{"compound": "ZrPtSSe3", "space_group": "Cm", "method": "HSE06+D3", "length of lattice vector a [Å]": 13.68, "lattice parameter b [Å]": 3.674, "c [Å]": 6.102, "theoretical density [g/cm3]": 6.578, "average nearest-neighbor distance [Å]": 2.487, "conventional unit-cell parameter β [°]": 113.9}
{"compound": "α-Cs2CdI4", "space_group": "P21/m", "method": "PBEsol", "length of lattice vector a [Å]": 7.872, "lattice parameter b [Å]": 8.287, "c [Å]": 10.84, "measured": "a = 7.827, b = 8.397, c = 11.05 Å (diffraction, on the paper's own axes)"}